Calculated properties

chalcopyrite silver aluminium sulfide, sheared by +3% between the [110] and [001] axes by GLLB-SC => theoretical smallest direct gap 3.750 eV [experimental value: unstrained AgAlS2 (chalcopyrite, I-42d): band gap 3.13 eV]
InSbF₆ (C2/m, #12), -3% strain applied along the [100] axis by HSE06 => theoretical smallest direct gap 4.808 eV, hole mass (harmonic mean over directions) 1.086 m_e, energy relative to the unstrained cell 1.597 meV/atom, uniaxial stress, positive in tension -0.558 GPa
β-indium monoselenide (P6₃/mmc, #194), -2% strain applied along the [0001] axis by LDA (remark: doubtful: the gap is so narrow that the bands may be crossed or inverted) => theoretical smallest direct gap 0.077 eV [experimental value: unstrained InSe (P63/mmc): band gap 1.27 eV (300 K, optical absorption)]
Sr₃Ga₂O₆ (R3̄c, #167) by HSE06 => theoretical smallest direct gap 4.075 eV
indium fluoride (R3̄c, #167), -0.75% equibiaxial strain in (0001) by LDA => theoretical smallest direct gap 4.029 eV [experimental value: unstrained InF3 (R-3c): band gap 8.2 eV]
1T-Sc₂CCl₂ (P3̄m1, #164) by LDA => theoretical smallest direct gap 0.945 eV
brannerite-type zinc metavanadate, +1% strain applied along the [001] axis by HSE06 => theoretical smallest direct gap 3.718 eV, hole mass (harmonic mean over directions) 1.228 m_e [experimental value: unstrained ZnV2O6 (C2/m): smallest direct gap 2.6 eV (powder, diffuse reflectance)]
PdGeS3 (C2/m) by LDA (VWN) => theoretical smallest direct gap 1.313 eV
MoO3-II (P21/m), +3% shear strain between [100] and [010] by LDA => theoretical smallest direct gap 2.723 eV [experimental value: MoO3 (orthorhombic alpha-MoO3, Pnma): smallest direct gap 3.2 eV (nanostructure, diffuse reflectance spectroscopy)]
ZnInAsTe (R3m, #160) by PBEsol+D3 => theoretical smallest direct gap 0.182 eV
KNbO3 (Pm-3m), at 8 GPa by HSE06 => theoretical smallest direct gap 3.655 eV
MgCd₃Se₂Te₂ (Cmm2, #35) by HSE06 => theoretical smallest direct gap 1.738 eV, median energy of the optical transitions 5.566 eV